compound, space group, system, theory, theoretical band gap E_g [eV], observed
Mg-Y-Cu compound MgY2Cu, "P4/mmm, tetragonal", -, LDA+SOC, 0.0, -
silver platinum gallium silicide Ag4Pt2GaSi, "P-6m2, hexagonal", constrained to the Mg4Pt2GaSi lattice, hybrid DFT (HSE06), 0.0, -
hafnium oxide (HfO2), "Pca21, orthorhombic", shear strain of +1.2% between the [100] and [010] directions, hybrid DFT (HSE06), 6.0, unstrained HfO2 (P21/c): band gap 5.9 eV
Ir-Cu-Al compound Ir2CuAl4, "R-3m, rhombohedral", -, HSEsol, 0.0, -
SnSi7C8, R3m, -, hybrid DFT (HSE06), 1.4, -
yttrium scandium aluminum nitride YScAl2N4, "C2/m, monoclinic", -, N12-SX, 1.9, -
ordered Ga0.5Al0.5N, "Pmc21, orthorhombic", "(001) biaxial strain, ε = -1%", DD-RSH-CAM, 5.1, -
Ga2InAlS4Se2, "P1, triclinic", "uniaxial [010] strain of +2.4%, laterally clamped", hybrid DFT (HSE06), 1.6, -
HfW2Si2C5, "P3m1, trigonal", -, PBEsol+SOC, 0.0, -
Ti2N2O, "I4/mmm, tetragonal", constrained to the Zr2N2O lattice, PBEsol+U, 1.2, -
La-Hf-Sc-Ga compound La3HfSc2Ga6, "Cmmm, orthorhombic", -, hybrid DFT (HSE06), 0.0, -
YAgHfS4, Imma, -, rev-vdW-DF2, 0.7, -